compound & symmetry & case & method & calculated band gap [eV] & measured \\
\hline
C2 Ge1 Si1 & P-4m2, #115 & -1% axial strain in the [001] direction & HSE06@PBE & 2.44 & - \\
B6O & R-3m & - & HSE06 & 2.83 & - \\
CaRh2Ge2 & I4/mmm & - & r2SCAN & 0.00 & - \\
Al1 As2 In2 P1 & I-4m2, #119 & - & PBE & 0.39 & - \\
cubic K3Bi & Fm-3m & - & HSE06@PBE & 0.79 & - \\
As1 Ga3 P2 & I-4m2, #119 & - & GW (G₀W₀@PBE) & 1.96 & - \\
Al2 As3 Ga1 & P3m1, #156 & - & GW (G₀W₀@PBE) & 1.82 & - \\
wurtzite AlN & P63mc, #186 & P = 8 GPa & HSE06 & 5.90 & AlN (wurtzite, P63mc) at ambient pressure: band gap = 6.2 eV (300 K, direct) \\
rock-salt LaSe & - & ε_biax = +1% in the (001) plane & PBE & 0.00 & unstrained LaSe (NaCl type, Fm-3m): band gap = 0 eV (a metal, no gap) \\
Te1 Zr1 & P-6m2, #187 & +2.4% axial strain in the [0001] direction & PBEsol & 0.00 & - \\
zinc-blende SiC & - & +1% axial strain in the [110] direction & HSE06 & 2.16 & unstrained SiC (cubic 3C zincblende, F-43m): band gap = 2.4 eV \\
Cl6 Cs2 Pb1 & Fm-3m, #225 & ε_biax = -1.2% in the (001) plane & HSE06 & 2.46 & - \\
α-Zr2N2S & - & ε_biax = +1.5% in the (0001) plane & HSE06@PBE & 1.67 & Zr2N2S (P63/mmc): optical gap = 2.9 eV (film, nanostructure, 99 nm, ellipsometry) \\
rhombohedral Sb & - & biaxially strained by +2% in the (0001) plane, cell otherwise fixed & PBEsol & 0.00 & unstrained Sb (amorphous): band gap = 0.1 eV \\
Sn1 Te1 & R-3m, #166 & in the GeTe lattice & PBEsol & 0.00 & unstrained Sn1 Te1 (NaCl type, Fm-3m): band gap = 0.18 eV (at L) \\
wurtzite ZnS & P63mc & +3% biaxial strain in the (0001) plane & HSE06 & 3.31 & unstrained ZnS (2H, P63mc): band gap = 3.91 eV (2 K, gap at Gamma) \\
Au2 Cs1 & P6/mmm, #191 & - & r2SCAN & 0.00 & - \\
Na1 Nb1 O2 & P63/mmc, #194 & - & PBE0@PBE & 2.89 & - \\
GaAl2P3 & I-4m2 & - & GW (G₀W₀@PBEsol) & 2.22 & - \\
Mg1 O2 Zn1 & P-6m2, #187 & -2% axial strain in the [1-100] direction & PBEsol & 1.24 & Mg0.5Zn0.5O (alloy): band gap = 4.5 eV (film) \\
I1 Na1 & Fm-3m, #225 & P = 0.5 GPa & PBE & 3.85 & I1 Na1 (rock salt, Fm-3m) at ambient pressure: band gap = 5.9 eV (mostly low-temperature values) \\
MgZn2O3 & I-4m2 & +4.5% uniaxial strain along [001] & PBE+D3(BJ) & 1.51 & MgZn2O3 (alloy, P63mc): band gap = 3.99 eV (film, optical transmission) \\
layered LiCoO2 & R-3m, #166 & P = 5 GPa & PBE & 1.07 & - \\
NbZr2CN2 & I4mm & - & PBEsol & 0.00 & - \\
antifluorite Li2Se & Fm-3m, #225 & -2% axial strain in the [111] direction & GW (G₀W₀@PBE) & 4.32 & - \\
Ga1 In1 N2 & P-4m2, #115 & ε_biax = -2% in the (110) plane & HSE06@PBE & 1.35 & In0.5Ga0.5N (alloy, wurtzite, P63mc): band gap = 1.75 eV (film, 295 K, optical absorption) \\
Cd1 Li1 P1 & F-43m, #216 & in the LiZnP lattice & GW (G₀W₀@PBE) & 1.58 & unstrained Cd1 Li1 P1 (half-Heusler, F-43m): band gap = 1.3 eV \\
B2 C1 La1 Ni2 & I4/mmm, #139 & - & PBEsol & 0.00 & - \\
Al1 N2 Sc1 & R-3m, #166 & ε_biax = -2.4% in the (0001) plane & PBE & 0.73 & - \\
rock-salt CaSe & Fm-3m & +2% uniaxial strain along [001] & mBJ & 2.83 & unstrained CaSe (Fm-3m): band gap = 3.85 eV \\
KYS2 & R-3m & +1.5% biaxial strain in the (0001) plane & HSE06@PBE & 3.46 & KYS2 (R-3m): optical gap = 4.01 eV (at room temperature, from photoluminescence excitation spectra, on an Eu-doped single crystal) \\
YScGaN3 & P3m1 & on the lattice of YScInN3 & PBE & 0.95 & - \\